* orthorhombic tridymite (silicon dioxide) [C222<sub>1</sub>, no. 20], ε_[010] = +4.5%, uniaxial: revPBE volume 16.6 Å³ per atom [measured: unstrained SiO2 (C2221): volume 15.08 Å³/atom (diffraction)]
* Sn<sub>4</sub>C<sub>9</sub>Si<sub>3</sub> [P3m1, no. 156], (0001) biaxial strain, ε = +2.4%: rVV10 volume 13.9 Å³ per atom
* InBP<sub>2</sub> [P-4m2, no. 115]: LAK volume 18.4 Å³ per atom
* zincblende chromium monophosphide: MACE-MPA-0 (machine-learned potential) volume 19.1 Å³ per atom [measured: CrP (Pnma): volume 12.47 Å³/atom (diffraction)]
* wurtzite zinc(II) sulfide [P6<sub>3</sub>mc, no. 186], (0001) biaxial strain, ε = -0.8%: PBE volume 19.9 Å³ per atom [measured: unstrained ZnS (P63mc): volume 19.81 Å³/atom (diffraction)]
* Cu<sub>2</sub>AuIn<sub>2</sub> [P3m1, no. 156], (10-10) biaxial strain, ε = +2%: PET-OMAD-S (machine-learned potential) volume 17.9 Å³ per atom
* Au<sub>5</sub>Cu<sub>3</sub>Sn<sub>8</sub> [P2/m, no. 10], ε_[001] = +1%, uniaxial: vdW-DF2 volume 26.2 Å³ per atom
* KLaTe<sub>2</sub> [R-3m, no. 166], ε_[1-100] = -3%, uniaxial: PBEsol volume 37.1 Å³ per atom [measured: unstrained KLaTe2 (R-3m): volume 38.36 Å³/atom (diffraction)]
* NaLiV2O6 [C2/c], +1% biaxial strain in the (001) plane: PET-OMat-S (machine-learned potential) volume 14.6 Å³ per atom [measured: unstrained NaLiV2O6 (C2/c): volume 13.27 Å³/atom (diffraction)]
* SnZnSe2 [I4/mcm]: PET-OMAD-S (machine-learned potential) (remark: doubtful) volume 20.7 Å³ per atom
* Pb<sub>2</sub>HfSnO<sub>6</sub> [I4mm, no. 107], at 4 GPa: PBEsol volume 13.6 Å³ per atom
* indium monobismuthide (InBi) [P4/nmm, no. 129], ε_[001] = +1.2%, uniaxial: PET-OMat-S (machine-learned potential) volume 31.5 Å³ per atom [measured: unstrained InBi (P4/nmm): volume 29.88 Å³/atom (diffraction)]
* BiSbS3 [C2/m]: PBE+D3(BJ) volume 24.4 Å³ per atom
* GeSc<sub>2</sub>SeTe<sub>3</sub> [Imm2, no. 44], ε_[001] = -0.75%, uniaxial: MACE-MPA-0 (machine-learned potential) volume 28.5 Å³ per atom
* Zr<sub>2</sub>CuSe<sub>4</sub> [Fd-3m, no. 227], (110) biaxial strain, ε = +1%: GFN1-xTB (tight binding) volume 23.5 Å³ per atom
* ordered SnZr<sub>0.5</sub>Ti<sub>0.5</sub>O<sub>3</sub> [Pmm2, no. 25], ε_[010] = +3%, uniaxial: r2SCAN volume 13.9 Å³ per atom
* ordered Sn<sub>0.375</sub>Si<sub>0.125</sub>Ge<sub>0.5</sub> [P3m1, no. 156]: PBE+D3(BJ) volume 27.2 Å³ per atom
* NaBiZr<sub>2</sub>O<sub>6</sub> [P4/mmm, no. 123]: PBEsol volume 13.8 Å³ per atom
* Au4Ge3Si3 [P-6m2]: SevenNet-l3i5 (machine-learned potential) volume 19.7 Å³ per atom
* ZrNiH<sub>2</sub> [Cmmm, no. 65]: PBE volume 9.0 Å³ per atom
* ordered K<sub>0.5</sub>Rb<sub>0.5</sub>Au [Fm-3m, no. 225]: r2SCAN+rVV10 volume 31.2 Å³ per atom
* cuprous telluride (Cu<sub>2</sub>Te) [C2/c, no. 15]: PET-OMAD-S (machine-learned potential) volume 23.5 Å³ per atom
* Sr<sub>2</sub>TiRuO<sub>6</sub> [I4/m, no. 87]: SevenNet-0 (machine-learned potential) volume 12.4 Å³ per atom
* Ta<sub>2</sub>MoVC<sub>4</sub> [R-3m, no. 166], (0001) biaxial strain, ε = +1.5%: PBEsol volume 10.4 Å³ per atom
* PtSb2 [P-3m1]: PBE+D3(BJ) volume 22.9 Å³ per atom [measured: PtSb2 (Pa-3): volume 22.28 Å³/atom (diffraction)]
* 1T-titanium(IV) selenide [P-3m1, no. 164], (0001) biaxial strain, ε = -2%: rev-vdW-DF2 volume 20.8 Å³ per atom [measured: unstrained TiSe2 (P-3m1): volume 21.80 Å³/atom (diffraction)]
* ordered InP<sub>0.6</sub>As<sub>0.4</sub> [R3m, no. 160]: GFN1-xTB (tight binding) volume 27.1 Å³ per atom
* TaNO [C2/m, no. 12], (001) biaxial strain, ε = -1.6%: PET-OMAD-S (machine-learned potential) volume 13.1 Å³ per atom [measured: unstrained TaNO (C2/m): volume 13.51 Å³/atom (diffraction)]
* ordered Hf<sub>0.5</sub>Zr<sub>0.5</sub>GeO<sub>4</sub> [P2, no. 3]: PET-OMAD-S (machine-learned potential) volume 10.7 Å³ per atom
* PtNi<sub>3</sub>GeSi<sub>3</sub> [Pm, no. 6]: PBE volume 13.5 Å³ per atom
* antimony(III) selenide (Sb<sub>2</sub>Se<sub>3</sub>) [C2/m, no. 12]: PET-OMat-S+D3(BJ) (machine-learned potential) volume 26.7 Å³ per atom [measured: Sb2Se3 (Pnma): volume 26.92 Å³/atom (diffraction)]
* Co<sub>3</sub>NiSi<sub>8</sub> [Cmmm, no. 65], ε_[010] = -2%, uniaxial: GFN1-xTB (tight binding) volume 13.8 Å³ per atom